Within PBEsol, a BaSr2Ca3(110) slab in P4/mmm (9.7 Å thick layer) (remark: doubtful: the cells may differ in a second way, such as a distortion that only some of them made, so their differences needn't come from the stated change) is found to have a work function of 2.59 eV. Within PBEsol, Ti6CoGa2 in P-62m is found to have a bulk modulus of 135 GPa. a Sc3As2Se(001) slab in Immm (11.5 Å thick layer) was studied in optB88-vdW, where its work function equals 3.82 eV. A F-on-O substitution (next to 1 Bi) in La6BiO12 in R-3 (1 in every 24 substituted) was studied in PBEsol, where its density of states within about 0.4 eV of the Fermi level equals 0.706 states/eV per atom. a CoPtNi2Al2(110) slab in P4mm (6.0 Å thick layer) was studied in SOGGA (remark: doubtful: it includes the strain energy of another functional's geometry), where its surface energy equals 2.14 J/m2. Within PBEsol, a NaRuBi2O6(001) slab in P2_1/c (4.0 Å thick layer) (remark: not the ground state) is found to have a magnetic moment of 0.28 μB/atom. a Ta3Mn(110) slab in P4/mmm (6.6 Å thick layer) was studied in HISS+SOC, where its density of states within about 0.2 eV of the Fermi level equals 0.777 states/eV per atom. Within r2SCAN+SOC, a neutral Ba-site vacancy (site 1 of 3) in Ba5Ga2Sb in Fmmm (32 atoms per supercell, pure elements as reference) (remark: doubtful: it includes the strain energy of another functional's geometry) is found to have a formation energy of 0.61 eV. Within EV93, a neutral Pd-on-Pt antisite in PtPd2Ni5 in Pmm2 (32-atom cell) is found to have a density of states within about 0.4 eV of the Fermi level of 1.376 states/eV per atom, a spin polarisation near the Fermi level of -66.22 %, a net spin moment of the cell of 18.73 μB and a largest spin moment on one atom of 0.825 μB. Within PBEsol, a Ga-on-B substitution in LaRu2In2B in P4/mmm (1 in every 4 substituted) is found to have a density of states within about 0.4 eV of the Fermi level of 0.437 states/eV per atom. Within PBEsol, InGa7P6As2 in Cm is found to have a formation energy of -0.35 eV/atom. A neutral Sc-on-Y antisite in YSc2Cu in Cmcm (supercell of 32 atoms) was studied in PBEsol, where its density of states within about 0.4 eV of the Fermi level equals 1.189 states/eV per atom. CuIn2Sb2 in P2_1/c was studied in PBEsol, where its bulk modulus equals 57 GPa. Within HSE06, a neutral Sn-site vacancy (7-fold site) in SrAu3Sn2 in P-1 (24 atoms per supercell, pure elements as reference) (remark: doubtful: it includes the strain energy of another functional's geometry) is found to have a formation energy of 1.07 eV. Ba3Sr in P-6m2 was studied in r2SCAN, where its lattice constant a equals 4.450 Å and its lattice constant c equals 14.76 Å. a NiAuSnSb(11-20) slab in P3m1 (4.1 Å thick layer) was studied in PBEsol, where its density of states within about 0.2 eV of the Fermi level equals 0.563 states/eV per atom. CsRbPtC2 in P3m1 was studied in MACE-MPA-0 (machine-learned potential), where its bulk modulus equals 37 GPa. The (111) surface of Rh3Ni in Pm-3m (10.7 Å film) was studied in HSE06, where its computed band gap equals 0.00 eV. A two-dimensional crystal of tantalum diselenide in Cmce (1L) was studied in rVV10, where its work function equals 5.50 eV. Experimentally, TaSe2 (P63/mmc) has a work function of 5.5 eV (film, 4 layers, in-situ ultraviolet photoemission). Within r2SCAN+D3(BJ)-ATM, a Ti-on-Zr substitution in Zr2Pd9Cu in P4/mmm (1 in every 4 substituted) is found to have a substitution energy of 0.80 eV. Within r2SCAN, a LaNiAu2(001) slab in Cmcm (7.5 Å thick layer) is found to have a work function of 4.20 eV. A neutral O-site vacancy (site 4 of 4) in ZnV2O4 in R3m (supercell of 28 atoms) was studied in PBEsol (remark: doubtful: the cell isn't fully relaxed), where its density of states within about 0.4 eV of the Fermi level equals 0.559 states/eV per atom, its spin polarisation near the Fermi level equals 76.96 %, its net spin moment of the cell equals 16 μB and its largest spin moment on one atom equals 1.609 μB. Within PBEsol, Ca4AlSn3 in I4/mcm is found to have a formation energy of -0.62 eV/atom. A neutral W-on-Na antisite in KNaWO2F4 in P4/nmm (36-atom cell) was studied in r2SCANh, where its computed gap between filled and empty levels equals 0.620 eV, its net spin moment of the cell equals 1 μB and its largest spin moment on one atom equals 0.476 μB.